First-principles data

* orthorhombic PdPt5Ge2Si (Amm2), uniaxial [010] strain of -1.5%: GGA-PBEsol volume 14.8 Å³/atom
* In2BiF (P4/nmm), -1.6% biaxial strain in the (001) plane: LDA volume 24.0 Å³/atom
* hexagonal ordered Hg3P0.5As0.5 (P-6m2): PBE+D3(BJ) volume 22.2 Å³/atom
* trigonal ordered Sn0.5Ge0.5O2 (P321): GGA-PBEsol volume 20.4 Å³/atom
* hexagonal TaSiC2 (P63mc), ordering with P3m1 symmetry, 50% of pairs unlike: PET-OMAD-S (machine-learned potential) volume 12.2 Å³/atom
* tetragonal WCrO5 (P4/n): PBE+U volume 13.0 Å³/atom
* orthorhombic CoMgO2 (Pmn21): GGA-PBE (remark: not the ground state) volume 12.1 Å³/atom
* orthorhombic ordered Ga0.125Al0.875N (Pmm2), uniaxial [001] strain of +0.5%: r2SCAN+D4 volume 10.5 Å³/atom
* rhombohedral Ru2BiAsO6 (R3): GGA-PBEsol volume 11.5 Å³/atom
* monoclinic ReSnS4 (P2/m), at 6 GPa: r2SCAN+rVV10 volume 18.2 Å³/atom
* full-Heusler AlFeCo2: EAM (force field) volume 12.2 Å³/atom
* tetragonal CrHfC2 (P4/mmm): GGA-PBE (remark: not the ground state; doubtful: the cell isn't fully relaxed) volume 10.9 Å³/atom
* α-quartz SiO2 (P3221), -2.4% biaxial strain in the (0001) plane: GGA-PBE volume 12.9 Å³/atom; vs experiment: unstrained SiO2 (P3221): volume 12.56 Å³/atom (298 K, diffraction)
* monoclinic NiPd2PtSi4 (Pm): PET-OMat-S (machine-learned potential) volume 14.4 Å³/atom
* trigonal GePbC (P3m1): GGA-PBEsol volume 19.4 Å³/atom
* zinc-blende CuCl (F-43m): PET-MAD-S 1.6+D3(BJ) (machine-learned potential) volume 18.8 Å³/atom; vs experiment: volume 19.90 Å³/atom (diffraction)